Calculated properties

1. Ga4PAsSb2 in Pmm2: r²SCAN (remark: without LO-TO splitting) highest zone-center phonon 329 cm-1
2. GaAl2As3 in P3m1: GGA-PBEsol (remark: without LO-TO splitting) highest zone-center phonon 369 cm-1
3. TiNiCuAl in F-43m: r²SCAN (remark: without LO-TO splitting) highest zone-center phonon 316 cm-1
4. CdHg3Te4 in R3m: PET-MAD-S 1.6 (machine-learned potential) (remark: without LO-TO splitting) highest zone-center phonon 146 cm-1
5. CdZn2In2O6 in R3m, (11-20) biaxial strain, ε = -1.5%: r²SCAN (remark: without LO-TO splitting) highest zone-center phonon 689 cm-1
6. BaMgCu2P2 in P-3m1, (11-20) biaxial strain, ε = +0.5%: PET-MAD-S 1.6 (machine-learned potential) (remark: without LO-TO splitting) highest zone-center phonon 268 cm-1
7. Sn5Ge2Si3 in Imm2, (100) biaxial strain, ε = -2.4%: MACE-MPA-0 (machine-learned potential) (remark: without LO-TO splitting) highest zone-center phonon 382 cm-1
8. In2AlBAs4 in Amm2, (001)-plane biaxial strain: +2.25%, cell clamped out of plane: r²SCAN (remark: without LO-TO splitting) highest zone-center phonon 491 cm-1
9. In4NAs2P in P3m1: r²SCAN (remark: without LO-TO splitting) highest zone-center phonon 506 cm-1
10. InAl4SbAs4 in R3m, +1% biaxial strain in the (11-20) plane: PET-OMAD-S (machine-learned potential) (remark: without LO-TO splitting) highest zone-center phonon 355 cm-1
11. BaSr2ZrSn2O9 in P3m1: rigid-ion Morse (force field) (remark: without LO-TO splitting) highest zone-center phonon 884 cm-1
12. Ru5Ni in P-6m2: GGA-PBEsol (remark: without LO-TO splitting) highest zone-center phonon 276 cm-1
13. Ba2PdLi in R3m, in the Ba2NiLi lattice: HSE (remark: doubtful: differences from other cells or methods may come from unequal k-meshes, smearings or other settings; without LO-TO splitting) highest zone-center phonon 327 cm-1
14. RbAgC2 in P4/mmm, in the KAgC2 lattice: r²SCAN (remark: without LO-TO splitting) highest zone-center phonon 2017 cm-1 [expt.: unstrained RbAgC2 (P4/mmm): highest zone-centre phonon 1961 cm⁻¹ (powder, Raman)]
15. Zn4Si in I-42m, in the Au4Si lattice: r²SCAN (remark: without LO-TO splitting) highest zone-center phonon 292 cm-1
16. PrAgGa2Al in I-4m2: PET-OMat-S (machine-learned potential) (remark: without LO-TO splitting) highest zone-center phonon 250 cm-1
17. Be2Cd3Se5 in R3m, in the Be2Zn3Se5 lattice: MACE-MPA-0 (machine-learned potential) (remark: without LO-TO splitting) highest zone-center phonon 591 cm-1
18. Zn2SnSiN4 in I-4: r2SCAN+D3(BJ) (remark: without LO-TO splitting) highest zone-center phonon 807 cm-1
19. Ca2GeAl in Cmcm: HSE (remark: without LO-TO splitting) highest zone-center phonon 322 cm-1
20. Zn2Al in I4/mmm: vdW-DF3-opt2 (remark: without LO-TO splitting) highest zone-center phonon 328 cm-1
21. Be2HgZnS4 in R3m: PET-MAD-S 1.6+D3(BJ) (machine-learned potential) (remark: without LO-TO splitting) highest zone-center phonon 651 cm-1
22. TiAgAl2 in P4mm: GGA-PBEsol (remark: without LO-TO splitting) highest zone-center phonon 313 cm-1
23. Cd5S2Se3 in R3m: GGA-PBEsol (remark: without LO-TO splitting) highest zone-center phonon 287 cm-1
24. GdIr2Ga2 in I4/mmm, -1% uniaxial strain along [001]: GGA-PBEsol (remark: without LO-TO splitting) highest zone-center phonon 274 cm-1
25. V5Fe in P4/mmm: HSE12s (remark: without LO-TO splitting) highest zone-center phonon 353 cm-1
26. CdZnGe2Sb4 in I-4: r²SCAN (remark: without LO-TO splitting) highest zone-center phonon 221 cm-1
27. Ti2SiGe in Pmmm: HSE (remark: without LO-TO splitting) highest zone-center phonon 384 cm-1
28. FeRhCoSi in F-43m, -2% uniaxial strain along [001]: HSE (remark: without LO-TO splitting) highest zone-center phonon 297 cm-1
29. FeCu2Ga4 in I4/mmm, -2% biaxial strain in the (100) plane: MACE-MPA-0 (machine-learned potential) (remark: without LO-TO splitting) highest zone-center phonon 274 cm-1
30. Cu2SiS2Te in Imm2, pressurized to 12 GPa: GGA-PBEsol (remark: without LO-TO splitting) highest zone-center phonon 583 cm-1
31. HgBeS2 in Cm: PET-OMat-S (machine-learned potential) (remark: without LO-TO splitting) highest zone-center phonon 535 cm-1
32. AlGeP in P3m1: r²SCAN (remark: without LO-TO splitting) highest zone-center phonon 440 cm-1